Simulation summary

We ran PET-OMAD-S+D3(BJ) (machine-learned potential) on CdF2 [P4_2/mnm] (at 2.5 GPa) and found that its volume is 14.7 Å³/atom. Measurements on CdF2 (Fm-3m) at ambient pressure find a volume of 13.03 Å³/atom (diffraction).

We ran DFT-PBE on BaSrIrO4 [I4mm] (-4.5% uniaxial strain along [100]) and found that its volume is 14.9 Å³/atom.

We ran DFT-PBE on SnGe2N4 [Imma] (+0.75% biaxial strain in the (001) plane) and found that its volume is 11.5 Å³/atom.

When NbSb2 [C2/m] (-3.6% biaxial strain in the (010) plane) is calculated with DFT-PBE, the volume is 22.1 Å³/atom. Experimentally, unstrained NbSb2 (C2/m) has a volume of 22.25 Å³/atom (130 K, diffraction).

We ran vdW-DF-cx on NbPtSe4 [P2/m] and found that its volume is 22.3 Å³/atom.

We ran DFT-PBEsol on WTa2 [Fmmm] and found that its volume is 16.9 Å³/atom.

When PdNi7 [Pmmm] (+0.75% biaxial strain in the (001) plane) is calculated with MEAM (force field), the volume is 11.6 Å³/atom.

We ran PBE+D3(BJ) on ordered In0.5Ga0.5Se [R3m] (+2.4% uniaxial strain along [11-20]) and found that its volume is 26.9 Å³/atom.

When skutterudite LaRu4As12 is calculated with PET-OMAD-S (machine-learned potential), the volume is 18.1 Å³/atom.

When AlB5N6 [Amm2] is calculated with rev-vdW-DF2, the volume is 9.6 Å³/atom.

We ran DFT (LDA) on rock-salt NaI (at 3 GPa) and found that its volume is 27.4 Å³/atom. Experiment gives NaI (Fm-3m) at ambient pressure a volume of 33.90 Å³/atom (diffraction).

When Cu3Ag3Sn2 [R3m] is calculated with DFT (LDA), the volume is 15.6 Å³/atom.

When HfTiO4 [Pmmm] (-1.2% uniaxial strain along [100]) is calculated with CHGNet 0.3.0 (machine-learned potential), the volume is 11.7 Å³/atom.

When ordered Ga0.5Al0.5N [R3m] is calculated with PET-MAD-S 1.6 (machine-learned potential), the volume is 10.9 Å³/atom.

When CdTe [P6_3/mmc] is calculated with revPBE, the volume is 30.2 Å³/atom. Experimentally, CdTe (F-43m) has a volume of 34.01 Å³/atom (diffraction).

When Ga8N5As3 [P3m1] is calculated with rev-vdW-DF2, the volume is 17.9 Å³/atom.

We ran GFN1-xTB (tight binding) on Cu [Cmcm] and found that its volume is 14.6 Å³/atom. Measurements on Cu (Fm-3m) find a volume of 11.60 Å³/atom (diffraction).

When chalcopyrite ZnGeAs2 (-1% uniaxial strain along [001]) is calculated with DFT-PBE, the volume is 23.4 Å³/atom. In the lab, unstrained ZnGeAs2 (I-42d) shows a volume of 22.40 Å³/atom (diffraction).

We ran DFT-PBEsol on c-BP (-1.5% biaxial strain in the (111) plane) and found that its volume is 11.2 Å³/atom. When unstrained BP (F-43m) is measured, the volume is 11.68 Å³/atom (diffraction).

When SiGe [R-3m] is calculated with PET-MAD-S 1.6 (machine-learned potential), the volume is 21.4 Å³/atom.

We ran DFT-PBEsol on cubic ZrO2 [Fm-3m] and found that its volume is 10.8 Å³/atom. When ZrO2 (Fm-3m) is measured, the volume is 11.34 Å³/atom (diffraction).

When MgNi4S6 [R-3] (-0.5% uniaxial strain along [0001]) is calculated with PET-OMAD-S (machine-learned potential), the volume is 14.2 Å³/atom.

When Ti4V4CN7 [Amm2] is calculated with DFT-PBEsol, the volume is 9.0 Å³/atom.

When Mg14CuCoO16 [P4/mmm] (-1.5% biaxial strain in the (001) plane) is calculated with PET-OMat-S (machine-learned potential), the volume is 9.5 Å³/atom.